Computed values

3C-GaP, (110) slab, 7.7 Å thick film; PBE0@PBE; VBM depth below vacuum: 6.15 eV; vs measured: ionisation energy = 5.95 eV ((110) face)
hexagonal InN, (11-20) slab, 3.6 Å thick film; r²SCAN; VBM depth below vacuum: 5.56 eV